Simulation summary

Formula  Space group  Case  Theory  Remark  Result  lab value
Ga6AlSb7  Imm2  Ge substituting for Ga (site 2 of 3), 1 in 12  r²SCAN  -  theoretical widest gap near the Fermi level 0.240 eV; theoretical gap between filled and empty levels 0.000 eV  -
monoclinic Ti3MnO8  Cm  -  r2SCAN+rVV10  -  largest spin moment on one atom 2.500 μB  -
monoclinic Au3InSbBi  P21/m  (010) slab, film thickness 4.1 Å  HSE  -  work function 4.4 eV  -
monoclinic AuAlS2  P2/c  (010) slab, film thickness 10.6 Å  HSE  -  theoretical smallest direct gap 2.604 eV  -
SrSnS2  Cm  (010) surface, 8.8 Å film  MS2  -  electron affinity 2.6 eV  -
orthorhombic Ta2Au  Fmmm  (100) slab, film thickness 9.1 Å  rev-vdW-DF2  -  work function 4.5 eV  -
tetragonal Sc4FeCo3  I4/mmm  (100) slab, film thickness 4.3 Å  r2SCAN+rVV10  -  net moment 0.4 μB per atom  -
trigonal Mg2HfPt3  P-3m1  (10-10) slab, film thickness 11.8 Å  r2SCAN+D3(BJ)-ATM  -  theoretical band gap 0.0 eV  -
A15 Nb3Rh  -  -  HSE  -  density of states within about 0.4 eV of the Fermi level 0.557 states/eV per atom  -
tetragonal NiPO4 (nickel(III) phosphate)  I41md  -  WC  -  theoretical band gap 0.4 eV  -
triclinic K4PdP2S8  P-1  N replacing S (site 4 of 4), on 1 of 16 sublattice sites  GGA-PBEsol  doubtful  theoretical widest gap near the Fermi level 1.186 eV  -
tetragonal ZrTiPd2Cu2In2  P-4m2  Nb replacing Zr, on 1 of 4 sublattice sites  N12  -  substitution energy 1.2 eV  -
orthorhombic WPd3  Pmmn  (100) slab, film thickness 6.8 Å  r2SCAN+SOC  -  density of states within about 0.2 eV of the Fermi level 0.818 states/eV per atom  -
cubic Fr3Bi  Fm-3m  -  HSE  doubtful: the gap is so narrow that the bands may be crossed or inverted  theoretical band gap 0.1 eV  -
tetragonal BaAu3Si  I4mm  Pt replacing Au (9-fold site), on 1 of 15 sublattice sites  r2SCAN+SOC  -  density of states within about 0.4 eV of the Fermi level 0.398 states/eV per atom  -
hexagonal Hf2MoN3  P-6m2  neutral N interstitial, 48 atoms per supercell  SG4  -  density of states within about 0.4 eV of the Fermi level 0.372 states/eV per atom  -
eta-Fe5Si3  -  Pt replacing Fe (15-fold site), on 1 of 20 sublattice sites  r²SCAN  -  lattice constant a 6.733 Å; lattice constant c 4.674 Å; mean distance from the doped site to its 15 nearest neighbours 2.739 Å; change in volume per atom 1.046 %  -
tetragonal Rb2NiCl5  I4mm  (100) slab, film thickness 14.1 Å  GGA-PBEsol  -  net moment 0.1 μB per atom  -
orthorhombic Ag2Nb3Se6Te  Amm2  (010) slab, film thickness 15.2 Å  BEEF-vdW  -  work function 4.5 eV  -
tetragonal ErV2Ga4  I4/mmm  (100) slab, film thickness 9.8 Å  GGA-PBEsol  -  surface energy 1.8 J/m²  -
BaSr2Pd2  Cmc21  (100) surface, 8.9 Å film  DFT-LDA  doubtful: it includes the strain energy of another functional's geometry  surface energy 0.9 J/m²  -
triclinic Pb3Te2Br2  P-1  -  DD-RSH-CAM  -  theoretical band gap 1.6 eV  -
scheelite-type SrZnF4  -  -  MACE-MPA-0 (machine-learned potential)  -  volume 15 Å³ per atom  volume 14.42 Å³/atom (diffraction)
tetragonal MgSc2Zn  P4mm  (110) slab, film thickness 6.6 Å  GGA-PBEsol  -  work function 3.3 eV  -
orthorhombic Ti3AsN  Cmcm  neutral antisite N on the As sublattice, 30-atom supercell, referenced to the pure elements  r²SCAN  -  defect formation energy 1.1 eV  -
InHS  P-1  neutral H vacancy, 24-atom cell  TASK  doubtful: differences from other cells or methods may come from unequal k-meshes, smearings or other settings  largest spin moment on one atom 0.398 μB  -
monoclinic Ba3MoO6  C2/m  Lu replacing Ba (6-fold site), on 1 of 12 sublattice sites  GGA-PBEsol  doubtful: the moment doesn't fit the electron count, so bands are partly filled on this k-mesh  net spin moment of the cell 0.778 μB; largest spin moment on one atom 0.190 μB  -
cubic ZrRhCuIn  F-43m  (110) slab, film thickness 11.3 Å  MS-PBEl  doubtful: it includes the strain energy of another functional's geometry  surface energy 1.5 J/m²  -
monoclinic Li4Nb4SO7  Cm  -  SOGGA  doubtful: it includes the strain energy of another functional's geometry  energy of formation -2.3 eV per atom  -
orthorhombic TiW  Cmme  (010) slab, film thickness 4.5 Å  PBEsol+DMFT  -  largest lasting moment of a d shell in the paramagnet 0.313 μB; largest instantaneous moment of a d shell 1.670 μB; mass enhancement of the quasiparticles 1.191  -
monoclinic Cs4Bi2O5  Cm  -  MACE-MPA-0+D3(BJ) (machine-learned potential)  -  energy of formation -1.5 eV per atom  -
double perovskite Ba2MoNiO6  Fm-3m  neutral Mo-on-Ni antisite, 40-atom cell  GGA-PBEsol  not the ground state  net spin moment of the cell 8 μB; largest spin moment on one atom 1.506 μB  -